First-principles data

Pd₃Pt₂NiSi₃ (Pm) | r²SCAN | volume 13.8 Å³ per atom
3R-WS₂ (R3m) | MACE-MPA-0+D3(BJ) (machine-learned potential) | volume 17.7 Å³ per atom [expt.: volume = 17.74 Å³/atom (diffraction)]
Ta₃Nb₃AsP₅ (Cm) | GGA-PBEsol | volume 15.8 Å³ per atom
ordered Hg₀.₇₅Zn₀.₂₅Se₀.₅Te₀.₅ (Pm) | DFT-LDA | volume 29.3 Å³ per atom
InB₅N₆ (Cm) | MACE-MPA-0 (machine-learned potential) | volume 8.2 Å³ per atom
Pd₂LiBi (P4/mmm) | PET-OMat-S (machine-learned potential) | volume 17.9 Å³ per atom
LaZn₃Si₂ (P6/mmm) | r²SCAN | volume 18.1 Å³ per atom
In₂GaAsSb₂ (Imm2) | MACE-MPA-0 (machine-learned potential) | volume 31.8 Å³ per atom
zincblende Si₀.₅Ge₀.₅ (F4̄3m) | r²SCAN | volume 21.5 Å³ per atom
TiW₄ (Fmmm) | EAM (force field) | volume 16.2 Å³ per atom
BiCrS₂Br₂ (Pmm2) | rev-vdW-DF2 | volume 26.7 Å³ per atom
Sn7Si (I-42m) | GGA-PBE | volume 26.7 Å³ per atom
ordered Cd₀.₅Zn₀.₅S₀.₇₅Te₀.₂₅ (Pmm2) | PET-OMat-S (machine-learned potential) | volume 25.3 Å³ per atom
InN (F4̄3m) | GGA-PBE | volume 16.1 Å³ per atom [expt.: InN (P63mc): volume = 15.39 Å³/atom (diffraction)]
Ti₂MoCo₂Si₃ (Cmcm) | GGA-PBE | volume 13.4 Å³ per atom
CsNa₂ (P6₃/mmc) | MACE-MPA-0 (machine-learned potential) | volume 57.6 Å³ per atom
PbSiGe₂ (Pmm2) | GGA-PBEsol | volume 26.0 Å³ per atom
MgAl (R3̄m) | EAM (force field) | volume 19.1 Å³ per atom
Sc₄PdPtCd₂Zn₄ (Cm) | PET-OMAD-S (machine-learned potential) | volume 17.3 Å³ per atom
rock-salt HfN (Fm-3m) | GGA-PBE | volume 11.8 Å³ per atom [expt.: volume = 11.53 Å³/atom (diffraction)]
In2PBr (Pmn21) | GGA-PBEsol | volume 26.6 Å³ per atom
In₂VPO₈ (Amm2) | CHGNet 0.3.0 (machine-learned potential) | volume 13.4 Å³ per atom
NbWS₄ (Cm) | r2SCAN+D3(BJ) | volume 18.5 Å³ per atom
HfSnO4 (P21/c) | SevenNet-l3i5 (machine-learned potential) | volume 12.7 Å³ per atom